Calculated properties

Q: What does PBEsol give for orthorhombic Mg3Zn2S5 in Immm, no. 71?
A: The volume is 16.8 Å³/atom.

Q: What does r²SCAN give for HfSn2 in P6222?
A: The volume is 22.3 Å³/atom.

Q: What does HSE06 give for trigonal Ti2Si3C5 in P3m1, no. 156 (-1% uniaxial strain along [0001])?
A: The calculated lowest direct bandgap is 2.151 eV.

Measurements on BaZrO3 (Pm-3m) find a highest zone-centre phonon of 516 cm⁻¹ (cubic perovskite, single crystal, infrared reflectivity with Kramers-Kronig analysis).
Q: What does MACE-MPA-0 (machine-learned potential) give for cubic BaZrO3 in Pm-3m, no. 221 (remark: without LO-TO splitting)?
A: The ω_max(Γ) is 477 cm-1.

Task: estimate the PBE result for orthorhombic AlB2N3 in Cmc2_1, no. 36 (-1.6% biaxial strain in the (010) plane) (remark: doubtful).
Answer: m_h* (harmonic average over directions) 1.124 mₑ

Task: estimate the MS2 result for InAlP2 in P-4m2.
Answer: CBM effective mass 0.31 mₑ

In the lab, unstrained GeO2 (amorphous, vitreous) shows a Young's modulus of 45 GPa (77 K) and a Poisson's ratio of 0.197 (298 K). In the lab, unstrained GeO2 (tetragonal, P42/mnm) shows a shear modulus of 150 GPa.
Q: What does PET-OMat-S (machine-learned potential) give for GeO2 in Pa-3 (on the lattice of RuO2)?
A: The G_H is 107.5 GPa, the VRH Young's modulus is 263.9 GPa, the elastic stiffness c11 is 299.6 GPa, the elastic stiffness c12 is 91.88 GPa, the elastic stiffness c44 is 110.0 GPa and the ν_VRH is 0.227.

Experiment gives Ge3N4 (Fd-3m) a shear modulus of 188 GPa (laser ultrasonics).
Task: estimate the MACE-MPA-0 (machine-learned potential) result for trigonal Ge3N4 in P31c, no. 159.
Answer: G_H 80.01 GPa, VRH Young's modulus 205.9 GPa, elastic stiffness c11 270.5 GPa, elastic stiffness c12 108.5 GPa, elastic stiffness c13 99.19 GPa and elastic stiffness c33 294.7 GPa

In the lab, ZnAg (Pm-3m) shows a volume of 15.72 Å³/atom (diffraction).
Q: What does PBE give for beta′-ZnAg?
A: The volume is 16.1 Å³/atom.

Q: What does r²SCAN give for MgCdZn8Se10 in P3m1 (+3% biaxial strain in the (10-10) plane, other dimensions held)?
A: The m_h* (harmonic average over directions) is 0.491 mₑ, the strain energy is 17.33 meV per atom and the direction-averaged in-plane stress σ_ip (positive for tension) is 3.816 GPa.

When Sn (I41/amd) is measured, the volume is 27.05 Å³/atom (diffraction).
Q: What does PBEsol give for orthorhombic Sn in Imma, no. 74?
A: The volume is 26.8 Å³/atom.

Task: estimate the GFN1-xTB (tight binding) result for trigonal SnSi7C4Ge4 in P3m1, no. 156.
Answer: electronic DOS in a window of about ±0.4 eV centered on the Fermi energy 0.171 states/eV per atom